crystal & symmetry & system & functional & remark & result & experiment \\
\hline
AlRh$_4$Ti$_3$ & Im$\bar{3}$m, No. 229 & on the lattice of Ni4Ti3Al & LDA & - & electronic density of states near the Fermi level (within about 0.2 eV) 1.052 states/eV per atom & - \\
ZrTiSe4 & P2/m & -1.2% biaxial strain in the (100) plane & GGA-PBEsol & doubtful & electronic density of states near the Fermi level (within about 0.2 eV) 0.190 states/eV per atom & - \\
ZrNb2CN2 & P3m1 & - & r²SCAN & - & electronic density of states near the Fermi level (within about 0.2 eV) 0.428 states/eV per atom & - \\
half-Heusler MgPtSb & - & - & LDA & - & electronic density of states near the Fermi level (within about 0.2 eV) 0.411 states/eV per atom; ⟨v$_F$⟩ 8.088 10⁵ m/s & - \\
O$_4$TiV & I$\bar{4}$m2, No. 119 & +2% biaxial strain in the (110) plane & r²SCAN & - & electronic density of states near the Fermi level (within about 0.2 eV) 0.529 states/eV per atom; electron spin polarization in an energy window around E$_F$ 99.98 %; largest atomic spin magnetic moment 1.043 μB & - \\
PtNiAl2 & P21 & +1.6% biaxial strain in the (010) plane, other dimensions held & GGA-PBE & doubtful & electronic density of states near the Fermi level (within about 0.2 eV) 0.236 states/eV per atom & - \\
C$_2$Hf$_3$N$_3$Zr$_2$ & R3m, No. 160 & - & PW91 & - & electronic density of states near the Fermi level (within about 0.2 eV) 0.238 states/eV per atom & - \\
AgCuRu & I4mm, No. 107 & - & r²SCAN & - & electronic density of states near the Fermi level (within about 0.2 eV) 0.889 states/eV per atom; ⟨v$_F$⟩ 3.785 10⁵ m/s & - \\
NiPbPd & P4/nmm, No. 129 & - & GGA-PBE & - & electronic density of states near the Fermi level (within about 0.2 eV) 0.565 states/eV per atom & - \\
AgIn$_2$ & R3m, No. 160 & at 1 GPa & GGA-PBE & - & electronic density of states near the Fermi level (within about 0.2 eV) 0.391 states/eV per atom & - \\
NaCl-type NTm & - & - & r²SCAN & - & electronic density of states near the Fermi level (within about 0.2 eV) 2.261 states/eV per atom; ⟨v$_F$⟩ 1.006 10⁵ m/s; electron spin polarization in an energy window around E$_F$ -98.60 %; largest atomic spin magnetic moment 1.794 μB & - \\
Ga2NP & P-3m1 & - & r²SCAN & - & electronic density of states near the Fermi level (within about 0.2 eV) 0.295 states/eV per atom & - \\
NbO$_6$RuSr$_2$ & I4/m, No. 87 & - & GGA-PBEsol & - & electronic density of states near the Fermi level (within about 0.2 eV) 0.336 states/eV per atom; electron spin polarization in an energy window around E$_F$ -71.04 %; largest atomic spin magnetic moment 0.744 μB & - \\
GeSiW & I4mm, No. 107 & at 3 GPa & LDA & - & electronic density of states near the Fermi level (within about 0.2 eV) 0.154 states/eV per atom; ⟨v$_F$⟩ 4.923 10⁵ m/s & - \\
CHf$_2$N$_2$Ti & I4mm, No. 107 & +1% biaxial strain in the (001) plane & LAK & - & electronic density of states near the Fermi level (within about 0.2 eV) 0.308 states/eV per atom & - \\
Mo$_3$Nb$_2$V$_3$ & Pmm2, No. 25 & - & r²SCAN & - & electronic density of states near the Fermi level (within about 0.2 eV) 0.997 states/eV per atom & - \\
C$_2$MoTa & P4/mmm, No. 123 & - & LDA & - & electronic density of states near the Fermi level (within about 0.2 eV) 0.460 states/eV per atom; ⟨v$_F$⟩ 6.806 10⁵ m/s & - \\
BiMnO$_3$ & R3m, No. 160 & - & rev-vdW-DF2 & doubtful & electronic density of states near the Fermi level (within about 0.2 eV) 0.140 states/eV per atom; electron spin polarization in an energy window around E$_F$ 85.41 % & - \\
Cu$_2$Sb & P4/nmm, No. 129 & -1.5% uniaxial strain along [110] & r²SCAN+SOC & - & electronic density of states near the Fermi level (within about 0.2 eV) 0.271 states/eV per atom; energy relative to the unstrained structure 0.951 meV/atom; axial stress under uniaxial loading (tensile positive) -1.362 GPa & - \\
AuIn$_2$Sn$_2$ & Aea2, No. 41 & +3% biaxial strain in the (001) plane & GGA-PBEsol & doubtful & electronic density of states near the Fermi level (within about 0.2 eV) 0.484 states/eV per atom; energy relative to the unstrained structure 7.211 meV/atom & - \\
KMnP & P4/nmm, No. 129 & - & GGA-PBEsol & not the ground state & electronic density of states near the Fermi level (within about 0.2 eV) 0.765 states/eV per atom; electron spin polarization in an energy window around E$_F$ -46.18 %; largest atomic spin magnetic moment 1.642 μB & ordered moment = 3.96 μB (powder, for Mn, 12 K, neutron diffraction) \\
AuPb$_2$S$_4$Sb & Pmmm, No. 47 & at 1.5 GPa & GGA-PBE & - & electronic density of states near the Fermi level (within about 0.2 eV) 0.159 states/eV per atom & - \\
NbMoSSe3 & P3m1 & -0.5% biaxial strain in the (0001) plane & rev-vdW-DF2 & - & electronic density of states near the Fermi level (within about 0.2 eV) 0.462 states/eV per atom; energy relative to the unstrained structure 0.756 meV/atom; ⟨σ$_∥$⟩ (tension positive) -1.062 GPa & - \\
CHf$_2$N$_3$Zr$_2$ & Imm2, No. 44 & - & GGA-PBE & - & electronic density of states near the Fermi level (within about 0.2 eV) 0.268 states/eV per atom & - \\